Simulation summary

At the GGA-PBE level, CdPtSe$_2$ (P$\bar{3}$m1) (remark: doubtful) shows a D(E) averaged from about 0.2 eV below to about 0.2 eV above E$_F$ of 0.110 states/eV per atom.
At the LAK level, Ta3Al5 (Pmmm) (-1.2% biaxial strain in the (010) plane) shows a D(E) averaged from about 0.2 eV below to about 0.2 eV above E$_F$ of 0.449 states/eV per atom.
At the PET-MAD-S 1.6+D3(BJ) (machine-learned potential) level, Ga$_3$In$_5$S$_2$Se$_6$ (P3m1) (-1.6% uniaxial strain along [0001]) shows an atomic volume of 26 Å^3/atom.
According to GGA-PBEsol, C$_6$Si$_5$Ta (P3m1) has a D(E) averaged from about 0.4 eV below to about 0.4 eV above E$_F$ of 0.183 states/eV per atom.
According to LDA, Mo$_2$S$_3$Se (P3m1) (+3.6% uniaxial strain along [1-100]) has a calculated lowest direct bandgap of 1.164 eV.
At the LDA level, cubic Al$_3$Ti shows a D(E) averaged from about 0.2 eV below to about 0.2 eV above E$_F$ of 0.549 states/eV per atom, a mean Fermi speed of 5.412 10⁵ m/s and a total-energy difference E − E_C2/m of -242.7 meV atom⁻¹.
According to r²SCAN, CHfN$_3$Ti$_3$ (R3m) (+4.5% biaxial strain in the (0001) plane) has a D(E) averaged from about 0.2 eV below to about 0.2 eV above E$_F$ of 0.376 states/eV per atom, a ΔE vs. the undeformed cell of 64.85 meV atom⁻¹ and an average in-plane normal stress (+ tensile, − compressive) of 21.16 GPa.
According to GW (G0W0@LDA), O$_2$Ti (Fd$\bar{3}$m) has a calculated lowest direct bandgap of 5.646 eV. In experiments on O2Ti (anatase, I41/amd), the smallest direct gap is 3.5 eV.
At the PET-OMat-S (machine-learned potential) level, Co$_2$MoRu$_4$W (P$\bar{6}$m2) (+1% biaxial strain in the (0001) plane) shows a ΔE vs. the undeformed cell of 3.543 meV atom⁻¹ and an average in-plane normal stress (+ tensile, − compressive) of 4.091 GPa.
According to GGA-PBEsol, 2H-GeSi (+2.4% uniaxial strain along [11-20]) has a minimum optical phonon frequency ω$_{min}$ at the Γ point (imaginary modes negative) of 65.32 cm^-1.
According to LDA, AlAs (Pa-3) has an atomic volume of 20 Å^3/atom. Experimentally, AlAs (F-43m) has a volume of 22.67 Å³/atom (diffraction).
According to GGA-PBEsol, I$_6$KPtRb (F$\bar{4}$3m) (+0.75% uniaxial strain along [111]) (remark: doubtful: the gap is so narrow that the bands may be inverted) has an average electron effective mass of 0.28 m₀.